| crystal | space group | case | theory | remark | result | observed |
|---|---|---|---|---|---|---|
| Cl₆NiSr | R3̄m, rhombohedral | - | vdW-DF2 | - | formation energy -1.39 eV per atom | - |
| AlTe | R-3m | started as R-3m | r²SCAN+D3(BJ) | - | lowest optical phonon at the zone centre (negative if imaginary) 51.81 cm⁻¹; mean lattice thermal conductivity at 300 K 11.94 W/(m K); lattice thermal conductivity across the c axis at 300 K 17.18 W/(m K); mean lattice thermal conductivity at 300 K with a single isotope of each element 12.88 W/(m K) | - |
| Ca₂ISb | R3̄m, rhombohedral | - | PET-OMAD-S (machine-learned potential) | - | shear modulus (Hill average) 15.63 GPa; Young's modulus (Hill average) 39.24 GPa; elastic constant C11 54.23 GPa; elastic constant C12 18.79 GPa; elastic constant C13 14.96 GPa; elastic constant C33 38.55 GPa | - |
| FLuSe | Cmcm, orthorhombic | - | PET-MAD-S 1.6 (machine-learned potential) | - | volume 20.4 Å³ per atom | - |
| CaLaPrZn | I4/mmm, tetragonal | - | MACE-MPA-0 (machine-learned potential) | - | volume 33.1 Å³ per atom | - |
| Ba₂NaOSb | P4/mmm, tetragonal | - | LC-ωPBE | - | calculated smallest direct gap 4.583 eV | - |
| Br₄K₂NaRb | P2/m, monoclinic | - | G0W0+BSE | - | refractive index at 589 nm with excitons 1.678 | - |
| ditungsten nitride | P6₃/mmc, hexagonal | - | HSE12s+SOC | - | volume 11.9 Å³ per atom | - |
| Si₂Sn | I4̄m2, tetragonal | -1% isotropic strain within the (001) plane | PET-OMat-S (machine-learned potential) | - | volume 24.8 Å³ per atom | - |
| In₃LaPt | I4mm, tetragonal | -2% isotropic strain within the (001) plane | r2SCAN | - | lattice constant a 4.435 Å; lattice constant c 12.46 Å; density 9.193 g/cm³; mean distance to the nearest neighbour 2.823 Å; shortest distance from In to its first shell of neighbours 2.623 Å; longest distance from In to its first shell of neighbours 3.136 Å | - |
| Sb₃SiV₂ | P4̄m2, tetragonal | - | SevenNet-l3i5 (machine-learned potential) | without LO-TO splitting | highest zone-center phonon frequency 312 cm⁻¹ | - |
| γ′-trinickel aluminide | Pm3̄m, cubic | uniaxially strained by -1% along [001] | PBEsol | - | net magnetic moment 0.18 μB per atom | unstrained Ni3Al (Pm-3m): net moment = 0.0563 μB/atom (at a low temperature) |
| C54-titanium disilicide | - | -1.2% isotropic strain within the (001) plane | HSE06 | without LO-TO splitting | highest zone-center phonon frequency 449 cm⁻¹ | - |
| Ca3GaO | Pm-3m | - | PBEsol | - | volume 21.3 Å³ per atom | - |
| Ta2W3Mo2 | R-3m | - | EAM (force field) | - | volume 16.4 Å³ per atom | - |
| Fe₂GeZn₂ | P3̄m1, trigonal | - | HSEsol | - | volume 14.9 Å³ per atom | - |